[r²SCAN] IrNiGe2 (space group P2_1/m, monoclinic): Ni-site Vzz = -3.32 ×10²¹ V/m², asymmetry parameter of the electric field gradient at Ni = 0.41, Ni NQCC (absolute value) = 13.0 MHz, max. NQR freq. (Ni) = 6.69 MHz
[r²SCAN] CoVTa (space group Amm2, orthorhombic): average volume of tantalum atoms by Bader partitioning = 16.1 Å^3, average volume of vanadium atoms by Bader partitioning = 11.4 Å^3, average volume of cobalt atoms by Bader partitioning = 13.9 Å^3
[r²SCAN] NaTlIrF6 (space group P-31c), 193Ir Mössbauer spectrum: Ir isomer shift δ (vs. Ir metal) = -1.81 mm/s
[r2SCAN shifted to the HSE06 gap] Cu3HoPb2Sr2O8 (space group P4/mmm, tetragonal) (remark: 4f levels left out): computed onset energy in excess of the band gap Eg = 0.06 eV, direct optical absorption onset E_onset at 10 μm⁻¹ = 2.83 eV, optical absorption coefficient for vertical transitions at a wavelength of 589 nm = 0.00 per μm, theoretical maximum power conversion efficiency of a 0.5 μm thick solar cell from direct absorption = 15.1 %
[r2SCAN+U] Ni5NbP6O24 (space group R3, rhombohedral): conduction-band effective mass = 12.00 mₑ
[r²SCAN] Zn3AuPt2Zr3 (space group P-62m, hexagonal): Zr-site Vzz = 4.42 ×10²¹ V/m², asymmetry parameter of the electric field gradient at Zr = 0.48, Zr NQCC (absolute value) = 18.8 MHz, max. NQR freq. (Zr) = 5.42 MHz, Zn-site Vzz = 2.61 ×10²¹ V/m², asymmetry parameter of the electric field gradient at Zn = 0.84
[r²SCAN] Sn3In2Mg4 (space group P-1, triclinic): enthalpy of formation = -0.06 eV atom⁻¹
[GW (G0W0@r2SCAN)] Ba2CaB6O12 (space group R-3): computed minimum direct band gap = 8.50 eV, quasiparticle renormalization factor Z at the VBM = 0.80, Z(CBM) = 0.87, bandgap calculated with spin–orbit coupling (SOC) = 8.17 eV, computed spin-orbit-corrected direct band-gap energy = 8.50 eV [experiment: optical gap = 6.97 eV (single crystal, UV transmission cutoff)]
[r²SCAN] Sn2Au8Ge (space group C2/m, monoclinic): absorption cross section per unit volume of a small sphere in water from 400 to 700 nm = 17 μm²/μm³, absorption cross section per unit volume of a small sphere in water from 700 to 1350 nm = 2.8 μm²/μm³
[r²SCAN] Ba2Pt2Zn (space group Fdd2): computed Eg = 0.00 eV
[r²SCAN] kappa-phase Mo4Zr9O3: mean atoms-in-molecules (AIM) charge on Zr = 1.03 e, mean atoms-in-molecules (AIM) charge on Mo = -1.19 e, mean atoms-in-molecules (AIM) charge on O = -1.49 e
[r²SCAN] PdNi9Co2 (space group P4/mmm, tetragonal): magnetization = 0.97 T, spin polarization at the Fermi level = -74 %
[r2SCAN+rVV10] ZrTe2 (zirconium(IV) telluride) (space group R-3m, rhombohedral): visible light transmittance of a 10 nm film = 63 %, width of the hyperbolic frequency range = 0.13 eV, mean ε2 over 800–2500 nm (interband only, no Drude term) = 14
[r²SCAN] Au2Pd5Y (space group I4/mmm, tetragonal): V/N = 16.7 Å3/atom
[r²SCAN] Ta2Pd4Pt (space group C2/m): DOS(EF) = 0.49 per eV per atom
[r2SCAN+rVV10] NdCeH2Br4 (space group P-6m2, hexagonal): Ce 5d orbital occupancy per atom = 1.8, Ce 4f orbital occupancy per atom = 1.2, centre of gravity of the occupied Ce 4f states with respect to the top of the valence band = -0.32 eV, Nd 5d orbital occupancy per atom = 1.9, H 1s orbital occupancy per atom = 1.2, centre of gravity of the occupied H 1s states with respect to the top of the valence band = -3.54 eV
[HSE] Li3Cr2PuSe6 (space group C2/m): computed minimum direct band gap = 1.51 eV
[r²SCAN] NbPrRa2O6 (space group C2/m, monoclinic): splitting of the top two valence bands = 0.00 eV
[r²SCAN] double perovskite IrCeSr2O6: absorption cross section per unit volume of a small sphere in water from 400 to 700 nm = 9.1 μm²/μm³, absorption cross section per unit volume of a small sphere in water from 700 to 1350 nm = 2.9 μm²/μm³
[r2SCAN+rVV10] Cu2SiTe4 (space group P-42m, tetragonal): mean atoms-in-molecules (AIM) charge on Cu = 0.19 e, mean atoms-in-molecules (AIM) charge on Si = 0.80 e, mean atoms-in-molecules (AIM) charge on Te = -0.30 e
[r2SCAN+rVV10] EuNa4Si2Se6 (space group C2, monoclinic): magnetization = 0.25 T
[r²SCAN] YAu2Sb (space group I4/mmm): Sb 5p orbital occupancy per atom = 3.5, occupied Sb 5p band center relative to the Fermi level = -3.66 eV
[r2SCAN+rVV10 shifted to the HSE06 gap] Cs2PtCl4 (cesium tetrachloroplatinate(II)) (space group P4/mmm, tetragonal): direct optical absorption onset E_onset at 1 μm⁻¹ = 5.33 eV, computed onset energy in excess of the band gap Eg = 1.72 eV, direct optical absorption onset E_onset at 10 μm⁻¹ = 5.65 eV, optical absorption coefficient for vertical transitions at a wavelength of 589 nm = 0.00 per μm, theoretical maximum power conversion efficiency of a 0.5 μm thick solar cell from direct absorption = 0.0 %
[r²SCAN] Ca2Zn3GaAl4 (space group P-4m2): average volume of calcium atoms by Bader partitioning = 14.5 Å^3, average volume of zinc atoms by Bader partitioning = 25.6 Å^3, average volume of gallium atoms by Bader partitioning = 25.8 Å^3, average volume of aluminum atoms by Bader partitioning = 15.4 Å^3
[r²SCAN] K2MoO9P2 (space group C2/c, monoclinic): band gap Eg neglecting spin-orbit coupling (r2SCAN) = 3.33 eV
[r2SCAN+rVV10 shifted to the HSE06 gap] UNd2K2S6 (space group C2/m, monoclinic) (remark: 4f levels left out): computed onset energy in excess of the band gap Eg = 0.52 eV, direct optical absorption onset E_onset at 10 μm⁻¹ = 4.47 eV, optical absorption coefficient for vertical transitions at a wavelength of 589 nm = 0.00 per μm, theoretical maximum power conversion efficiency of a 0.5 μm thick solar cell from direct absorption = 3.6 %
[r²SCAN] BaAl(BO3)F2 (barium aluminum borate difluoride) (space group P-62c, hexagonal): conduction-band effective mass = 0.47 mₑ
[r2SCAN+U] NaFeF3 (space group Cmcm): me* along a = 0.56 mₑ, me* along b = 0.58 mₑ, electron effective mass along c = 0.64 mₑ
[r2SCAN+U] Mn12O5F19 (space group P1): first-neighbor distance r(Mn–O) = 1.84 Å, first-neighbor distance r(Mn–F) = 1.99 Å
[r2SCAN+rVV10] PbMo2O5(SeO3)2 (space group P-1): enthalpy of formation = -1.57 eV atom⁻¹
[r2SCAN+rVV10] BiInCa2As (space group P2_1/m, monoclinic): C46 = 0.0 GPa
[r²SCAN] La8Sn5Te (space group I-4): Sn 5p orbital occupancy per atom = 3.0, occupied Sn 5p band center relative to the Fermi level = -1.60 eV, Te 5s orbital occupancy per atom = 1.6, occupied Te 5s band center relative to the Fermi level = -12.10 eV, Te 5p orbital occupancy per atom = 4.4, occupied Te 5p band center relative to the Fermi level = -3.97 eV